## GaAlNSb (P3m1, trigonal)
DFT-PBE results
mean atomic volume: 19.2 Å³ per atom

## wurtzite CdSe (P63mc)
DFT-PBE results
mean atomic volume: 29.9 Å³ per atom
experimental value: volume 28.05 Å³/atom (diffraction)

## molybdenum diselenide (MoSe$_2$), nanosheet, +0.5% biaxial strain in its plane
Stillinger-Weber (force field) results
remark: without LO-TO splitting
ω$_{max}$(Γ): 404 cm-1

## InAlAsSb (R3m, rhombohedral)
PBE+D3 results
remark: doubtful
density of states within about 0.2 eV of the Fermi energy: 0.046 states/eV per atom

## LuAlNb2O8 (Cm)
MACE-MPA-0 (machine-learned potential) results
VRH shear modulus G: 52.19 GPa
polycrystalline Young's modulus (Hill): 139.9 GPa
Poisson's ratio (Voigt–Reuss–Hill average): 0.341
v$_L$ (polycrystal): 6.467 km/s
S-wave velocity of the polycrystalline material: 3.179 km/s
Debye characteristic temperature from elastic data: 442.9 K

## hafnium titanium tin oxide (HfTiSn$_2$O$_8$) (P3m1, trigonal)
DFT-PBE results
mean atomic volume: 28.6 Å³ per atom

## Mo-Co compound MoCo$_2$ (Fd-3m, cubic), +1.2% biaxial strain in the (001) plane
DFT-PBEsol results
mean atomic volume: 11.8 Å³ per atom

## lead zinc sulfide (PbZnS$_2$) (R3m, rhombohedral)
DFT-PBE results
mean atomic volume: 27.5 Å³ per atom

## scandium tantalum oxide (Sc$_3$TaO$_7$) (C222$_1$, orthorhombic), +1% biaxial strain in the (001) plane
MACE-MPA-0 (machine-learned potential) results
mean atomic volume: 12.1 Å³ per atom

## Mo$_4$Se$_7$Te (Pm, monoclinic), +3% biaxial strain in the (001) plane
GW (G0W0 from PBE) results
calculated lowest direct band-gap energy E$_{dir}$: 1.309 eV

## bismuth telluride (Bi$_2$Te$_3$), nanosheet
PBE+D3+SOC results
remark: doubtful: it includes the strain energy of another functional's geometry
formation energy from the elements: -0.11 eV per atom

## LuSi$_2$TaO$_8$ (I-4, tetragonal), +2.4% biaxial strain in the (001) plane
HSE06@PBE results
calculated bandgap: 5.18 eV

## lithium copper tungsten oxide (Li$_2$CuW$_2$O$_8$) (P-1, triclinic), -1.5% uniaxial strain along [100]
revPBE results
CBM effective mass: 1.13 mₑ

## tin germanide (SnGe$_3$) (R3m, rhombohedral), +3% shear strain between [0001] and [1-100]
PET-OMat-S (machine-learned potential) results
elastic strain energy: 1.915 meV per atom
shear stress component: 0.786 GPa

## Fe-Co compound Fe$_5$Co$_3$ (C2/m, monoclinic), -1.2% biaxial strain in the (001) plane
MACE-MPA-0 (machine-learned potential) results
mean atomic volume: 11.5 Å³ per atom

## magnesium zinc oxide (MgZn$_2$O$_3$) (Cmc2$_1$, orthorhombic), Cmc21 order with 33% unlike pairs
mBJ results
calculated lowest direct band-gap energy E$_{dir}$: 3.145 eV
experimental value: MgZn2O3 (alloy, P63mc): band gap 3.99 eV (film, optical transmission)